Computed values

1. silicon (Si) in #12, (100) face, hydrogen-terminated film, 12.0 Å thick: rVV10 theoretical band gap 1.1 eV; vs expt.: bulk Si (diamond cubic, Fd-3m): band gap 1.1 eV
2. ZnC4H2O4 in #15, substitutional P on the C site (next to 1 H), site fraction 1/16: HSE06 (remark: doubtful) theoretical widest gap near the Fermi level 2.157 eV
3. Mg2HgSe3 in Cc: HSE06 (remark: doubtful) hole mass (harmonic mean over directions) 0.512 m_e
4. CsRbLiCdF6 in #216: SevenNet-0 (machine-learned potential) volume 17 Å³/atom
5. CsNaPH in P3m1, (11-20) surface, 15.2 Å film: r²SCAN+D3(BJ) electron affinity 1.7 eV
6. Mg6CuGa in #38, substitutional Li on the Mg site (site 2 of 4), site fraction 1/24: PBEsol substitution energy -0.3 eV
7. famatinite-type In0.25Ga0.75N(100), d_slab = 11.6 Å: r2SCAN ionization energy 4.5 eV
8. Mn2HfSnO6 in #146, substitutional In on the Mn site (6-fold site), site fraction 1/8: r2SCAN substitution energy 2.6 eV
9. RuRh4Al5(101) in #123, d_slab = 11.7 Å: r2SCAN density of states within about 0.2 eV of the Fermi level 0.378 states/eV per atom
10. Co15ReFe16 in #225: r2SCAN lattice constant a 11.40 Å
11. HfCrRuAl in #216: PBEsol net moment 0.7 μB/atom
12. ordered Zr1.5Ti1.5Au in #25: HSE06 density of states within about 0.4 eV of the Fermi level 0.657 states/eV per atom
13. As4O2Se3S in Cm: r²SCAN+D3(BJ) (remark: doubtful: the cell and its end members may not have kept one structure) energy of mixing from As2OS2 and As2OSe2 in the C2/m structure -1.167 meV/atom
14. Nb2Si in I4/mcm: HSE12 theoretical band gap 0.0 eV
15. WRu2Zn in Fm-3m, neutral W vacancy, 32-atom cell: r2SCAN mean outward shift of the defect site's first shell of neighbours 0.013 Å, largest shift of a host atom 0.045 Å
16. ZrTa2(10-10) in #194, d_slab = 4.8 Å: LDA work function 3.4 eV
17. Mg3Pd4In2 in #164, substitutional Sn on the In site, site fraction 1/8: r2SCAN lattice constant a 4.529 Å, lattice constant c 8.613 Å, mean distance from the doped site to its 14 nearest neighbours 2.980 Å, change in volume per atom 0.057 %
18. BaSr3Sb2O(100) in #107, d_slab = 7.4 Å: TASK work function 2.7 eV
19. PdRhSe3 in R-3, (10-10) surface, 3.7 Å film: PBEsol surface energy 0.5 J/m2
20. ordered Hf0.5Ti0.5V4Si3 in #5, neutral Hf antisite on the vanadium site, calculated in a cell of 32 atoms: r2SCAN density of states within about 0.4 eV of the Fermi level 0.713 states/eV per atom
21. Mn3C2(0001) in #167, d_slab = 8.8 Å: MS0 density of states within about 0.2 eV of the Fermi level 0.390 states/eV per atom, spin polarisation near the Fermi level -67.63 %, largest spin moment on one atom 2.847 μB
22. tetragonal PTO in #99, substitutional Lu on the Ti site, site fraction 1/8: PBEsol substitution energy 1.5 eV
23. Ag2CdGeS4 in #33, substitutional Sn on the Ge site, site fraction 1/4: PBEsol+D3 (remark: doubtful: it includes the strain energy of another functional's geometry) substitution energy 0.1 eV
24. Ta4C2SbAs(11-20) in #187, d_slab = 5.0 Å: PBEsol work function 4.3 eV